First-principles data

formula	space group	case	theory	remark	result	expt.
ordered AlP0.25As0.5Sb0.25	Amm2	-	HISS+SOC	-	calculated maximum bandgap in the neighbourhood of the Fermi energy 1.510 eV; calculated energy of the lowest unoccupied state relative to the highest occupied state 1.510 eV	-
Li2ZnSnS4	Pc	Au at the Zn position, dopant: Au, 25%	TASK	-	calculated maximum bandgap in the neighbourhood of the Fermi energy 2.468 eV; calculated energy of the lowest unoccupied state relative to the highest occupied state 0.456 eV	undoped Li2ZnSnS4 (Pc): band gap 2.87 eV (powder, diffuse reflectance)
AgAlTe2	I-42d	As at the Te position, 1 of 16 replaced	HSE06	-	calculated maximum bandgap in the neighbourhood of the Fermi energy 1.516 eV; calculated energy of the lowest unoccupied state relative to the highest occupied state 0.461 eV; net magnetic moment of the simulation cell (spin only) 1 μB; max. atomic spin moment m_s 0.302 μB	undoped AgAlTe2 (I-42d): band gap 2.27 eV (300 K, room-temperature measurement quoted from Tell et al.)
HgSbTeI	Cm	Ga at the Hg position, 1 of 6 replaced	HSE06	-	calculated maximum bandgap in the neighbourhood of the Fermi energy 0.433 eV; calculated energy of the lowest unoccupied state relative to the highest occupied state 0.000 eV	-
Cu2HgBr3I	Cm	neutral vacant Br site (site 1 of 2), cell size N_atoms = 35	PBEsol	doubtful: a missing or small moment may come from starting with too little spin, or none	calculated maximum bandgap in the neighbourhood of the Fermi energy 0.649 eV	-
PbSnS2	P1	Ge at the Sn position (site 3 of 3), 1 of 6 replaced	HSE06	-	calculated maximum bandgap in the neighbourhood of the Fermi energy 0.438 eV; calculated energy of the lowest unoccupied state relative to the highest occupied state 0.438 eV	undoped PbSnS2 (Pnma): optical gap 1.05 eV
Sr2Zr3O8	C2/m	Hf at the Zr position (site 2 of 2), 1 of 6 replaced	r2SCAN-L	-	calculated maximum bandgap in the neighbourhood of the Fermi energy 4.102 eV; calculated energy of the lowest unoccupied state relative to the highest occupied state 4.102 eV	-
kyanite (Al2SiO5)	P-1	Ru substituting for Si (site 1 of 2), 1 in 4	B1WC	doubtful	calculated maximum bandgap in the neighbourhood of the Fermi energy 2.564 eV	undoped Al2SiO5 (kyanite, P-1): band gap 9.4 eV (300 K, normal-incidence specular reflectance)
Sr2FeO3F	I4mm	neutral vacant O site (next to 1 Fe), cell size N_atoms = 28	HSEsol	doubtful	calculated maximum bandgap in the neighbourhood of the Fermi energy 1.253 eV	-
Ba2Sn3S8	C2/m	neutral S vacancy (site 1 of 3), 26-atom cell	B3PW91	-	calculated maximum bandgap in the neighbourhood of the Fermi energy 1.866 eV; calculated energy of the lowest unoccupied state relative to the highest occupied state 1.866 eV	-
hexagonal HgO	-	Be at the Hg position, dopant: Be, 16.7%	OFR2	-	calculated maximum bandgap in the neighbourhood of the Fermi energy 1.461 eV; calculated energy of the lowest unoccupied state relative to the highest occupied state 1.461 eV	undoped HgO (Pnma): band gap 2.19 eV (powder, photoconductivity)
IrP2	P21/c	Sb substituting for P (site 2 of 2), 12.5% Sb	r2SCANh	-	calculated maximum bandgap in the neighbourhood of the Fermi energy 0.896 eV; calculated energy of the lowest unoccupied state relative to the highest occupied state 0.896 eV	undoped IrP2 (P21/c): optical gap 1.1 eV (300 K, direct)